## La7PtNb24O72 in #1
r2SCAN results
remark: the magnetic order is undecided
largest atomic magnetic moment: 0.38 μ_B
saturation magnetic polarisation J_s: 0.01 T

## Y3VO6 in #148
r2SCAN results
remark: the magnetic order is undecided
largest atomic magnetic moment: 1.58 μ_B
saturation magnetic polarisation J_s: 0.17 T
ferromagnetic stabilization energy relative to the lowest competing magnetic order: 0.0 meV per magnetic atom

## Hg8Cd15NbSe16S8 in #1
r²SCAN+rVV10 results
remark: the magnetic order is undecided
largest atomic magnetic moment: 1.08 μ_B
saturation magnetic polarisation J_s: 0.02 T
magnitude of the spin polarization at the Fermi level: 14 %
ferromagnetic stabilization energy relative to the lowest competing magnetic order: -1 meV per magnetic atom

## GdMo5O8 in P21/c
r2SCAN results
remark: the magnetic order is undecided
largest atomic magnetic moment: 6.86 μ_B
saturation magnetic polarisation J_s: 0.00 T
ferromagnetic stabilization energy relative to the lowest competing magnetic order: -2 meV per magnetic atom

## VPt in #123
r2SCAN results
largest atomic magnetic moment: 1.10 μ_B
saturation magnetic polarisation J_s: 0.00 T
magnitude of the spin polarization at the Fermi level: 0.00 %
ferromagnetic stabilization energy relative to the lowest competing magnetic order: -43 meV per magnetic atom

## Bi7Ga16CrS32 in #79
r2SCAN results
remark: the magnetic order is undecided
largest atomic magnetic moment: 3.20 μ_B
saturation magnetic polarisation J_s: 0.03 T
ferromagnetic stabilization energy relative to the lowest competing magnetic order: 0.0 meV per magnetic atom

## NiVTe2 in #164
r²SCAN+rVV10 results
remark: the magnetic order is undecided
largest atomic magnetic moment: 2.41 μ_B
saturation magnetic polarisation J_s: 0.00 T
magnitude of the spin polarization at the Fermi level: 0.00 %

## Pd4Au in #71
r2SCAN results
remark: the magnetic order is undecided
largest atomic magnetic moment: 0.38 μ_B
saturation magnetic polarisation J_s: 0.19 T
magnitude of the spin polarization at the Fermi level: 70 %
ferromagnetic stabilization energy relative to the lowest competing magnetic order: 3 meV per magnetic atom

## Gd3CdAlS7 in #173
r2SCAN results
remark: the magnetic order is undecided
largest atomic magnetic moment: 6.98 μ_B
saturation magnetic polarisation J_s: 0.00 T
ferromagnetic stabilization energy relative to the lowest competing magnetic order: -1 meV per magnetic atom

## RbNi2F6 in Fd-3m
r2SCAN results
largest atomic magnetic moment: 1.34 μ_B
saturation magnetic polarisation J_s: 0.28 T
magnitude of the spin polarization at the Fermi level: 100 %
ferromagnetic stabilization energy relative to the lowest competing magnetic order: 40 meV per magnetic atom

## ScNi5 in P6/mmm
r2SCAN results
largest atomic magnetic moment: 0.52 μ_B
saturation magnetic polarisation J_s: 0.30 T
magnitude of the spin polarization at the Fermi level: 51 %
ferromagnetic stabilization energy relative to the lowest competing magnetic order: 24 meV per magnetic atom

## Sc2FeGa8 in #123
r2SCAN results
largest atomic magnetic moment: 1.88 μ_B
saturation magnetic polarisation J_s: 0.00 T
magnitude of the spin polarization at the Fermi level: 0.00 %
ferromagnetic stabilization energy relative to the lowest competing magnetic order: -828 meV per magnetic atom

## Sc2Tc3Fe in P63/mmc
r2SCAN results
largest atomic magnetic moment: 2.69 μ_B
saturation magnetic polarisation J_s: 0.00 T
magnitude of the spin polarization at the Fermi level: 0.00 %
ferromagnetic stabilization energy relative to the lowest competing magnetic order: -19 meV per magnetic atom

## Mn24Ni5 in C2
r2SCAN results
largest atomic magnetic moment: 3.57 μ_B
saturation magnetic polarisation J_s: 0.00 T
magnitude of the spin polarization at the Fermi level: 0.00 %

## Ba24Sr11VO36 in #1
r2SCAN results
remark: the magnetic order is undecided
largest atomic magnetic moment: 1.98 μ_B
saturation magnetic polarisation J_s: 0.02 T
ferromagnetic stabilization energy relative to the lowest competing magnetic order: -1 meV per magnetic atom

## MgCu2-type ScFe2
r2SCAN results
largest atomic magnetic moment: 2.46 μ_B
saturation magnetic polarisation J_s: 0.89 T
magnitude of the spin polarization at the Fermi level: 30 %
ferromagnetic stabilization energy relative to the lowest competing magnetic order: 151 meV per magnetic atom
experiment: ScFe2 (P63/mmc): net moment 0.967 μB/atom (at 4.2 K, by magnetometry)